Computed values

ReRu9 (P-6m2), +1% biaxial strain in the (0001) plane | DFT-LDA | lattice constant a 2.706 Å | cell length c 21.01 Å | crystal density 13.65 g/cc | average distance from each atom to its closest neighbor 2.614 Å | minimum first-shell distance around Re 2.638 Å | longest Re bond length in the first coordination shell 2.706 Å
trigonal Au$_2$CuInSn (P3m1), (11$\bar{2}$0) plane strained biaxially by -3% | r2SCAN meta-GGA | lattice constant a 4.489 Å | cell length c 5.418 Å | crystal density 11.72 g/cc | average distance from each atom to its closest neighbor 2.683 Å | minimum first-shell distance around In 2.703 Å | longest In bond length in the first coordination shell 3.344 Å
Sc$_2$Te$_3$, freestanding sheet | SevenNet-l3i5 (machine-learned potential) | min. optical phonon freq. at Γ (imag. as negative) 39.46 cm⁻¹
rhombohedral BiSb$_3$Se$_6$ (R3m), under +2.25% shear between [1$\bar{1}$00] and [0001] | PET-OMat-S+D3(BJ) (machine-learned potential) | strain energy 1.002 meV/atom | stress in shear 0.565 GPa
trigonal Li$_2$ClBr (P3m1), (0001) plane strained biaxially by +1% | DFT (PBEsol) (remark: without LO-TO splitting) | maximum zone-center phonon frequency (no LO-TO splitting) 360 cm⁻¹
hexagonal AlBN$_2$ (P$\bar{6}$m2) | DFT-LDA | calculated minimum direct band gap 2.409 eV
orthorhombic Ga$_2$SiO$_5$ (Pnma), ε$_{biax}$ = -3% in the (010) plane, all other strains zero | MACE-MPA-0 (machine-learned potential) | strain energy 18.12 meV/atom | avg. in-plane stress (+ = tension) -8.828 GPa
tetragonal Fe$_6$Ga$_2$C (P4/mmm), (100) plane strained biaxially by -3.6% | WC | net magnetization 1.1 μ_B/atom
cubic Ga$_3$AlN$_4$ (P$\bar{4}$3m) | GW (G0W0 from PBEsol) | calculated energy band gap 3.4 eV [measured: Ga3AlN4 (alloy, P63mc): band gap 3.95 eV (film, 106 nm, 300 K, spectroscopic ellipsometry)]
tetragonal Co$_3$Pt$_2$Cu$_3$ (P4mm) | PET-OMat-S (machine-learned potential) | c$_{44}$ 98.01 GPa | Voigt-Reuss-Hill Poisson ratio ν$_{VRH}$ 0.313 | longitudinal sound speed in the polycrystalline material 4.644 km s⁻¹ | polycrystalline shear wave velocity 2.424 km s⁻¹ | Θ$_D$ (elastic) 347.2 K
monoclinic NbWMo$_2$S$_8$ (Cm) | vdW-DF-cx (remark: doubtful: it includes the strain energy of another functional's geometry) | E$_{form}$ -1.1 eV per atom
AlSb, in the GaSb lattice | rev-vdW-DF2 | calculated minimum direct band gap 1.321 eV [measured: unstrained AlSb (F-43m): smallest direct gap 2.27 eV (300 K)]